Simulation summary

Li2MgCdP2 in P-4m2; r2SCAN; average volume per atom: 18.4 Å3/atom
KMoF4 in P21/c; r2SCAN; average volume per atom: 15.7 Å3/atom
ScHfN2 in P4/mmm; r2SCAN; average volume per atom: 11.4 Å3/atom
Ge2Po2Te3 in R-3m; r²SCAN+D4; average volume per atom: 31.2 Å3/atom
CaGa2O4 in Fd-3m; r2SCAN; average volume per atom: 11.7 Å3/atom [experiment: CaGa2O4 (P21/c): volume 13.29 Å³/atom (diffraction)]
Mg2AgB3 in Cmcm; r2SCAN; average volume per atom: 11.6 Å3/atom
BeTe in P42/mnm; r²SCAN+rVV10; average volume per atom: 23.5 Å3/atom
Mg2ZnAs2 in I41/acd; r2SCAN; average volume per atom: 22.4 Å3/atom
LiAu2Sb in Pmmn; r2SCAN; average volume per atom: 18.4 Å3/atom
Pm5Ni2 in C2/c; r2SCAN; average volume per atom: 27.0 Å3/atom
wurtzite InN in P63mc; r²SCAN+rVV10; average volume per atom: 15.5 Å3/atom [experiment: volume 15.39 Å³/atom (diffraction)]
TiNi in Fd-3m, spin-paired calculation; r2SCAN; average volume per atom: 13.5 Å3/atom [experiment: TiNi (P21/m): volume 13.73 Å³/atom (diffraction)]
NaCd4O4 in I4/m; PBEsol; average volume per atom: 14.4 Å3/atom
NiAs-type PtPb; r2SCAN; average volume per atom: 22.4 Å3/atom [experiment: volume 21.49 Å³/atom (diffraction)]
Ti2InN in P4/nmm; r2SCAN; average volume per atom: 14.8 Å3/atom
Li2ScTiB6 in P3m1; r2SCAN; average volume per atom: 10.2 Å3/atom
InTe3 in Im-3m; r²SCAN+rVV10; average volume per atom: 30.9 Å3/atom
BiTa3O9 in Pc; HSE06; average volume per atom: 12.9 Å3/atom
B6TeO12 in R-3; HSE06; average volume per atom: 10.5 Å3/atom
Pt3AlO6 in R3m; r2SCAN; average volume per atom: 11.8 Å3/atom
MgHfO2 in R3m; r2SCAN; average volume per atom: 10.7 Å3/atom
RbSn3Sb3 in Cmc21; HSE06; average volume per atom: 37.9 Å3/atom
NiB4O7 in F-43m; r²SCAN+U; average volume per atom: 8.1 Å3/atom
CsGaSb4 in Pnma; r²SCAN+rVV10; average volume per atom: 35.3 Å3/atom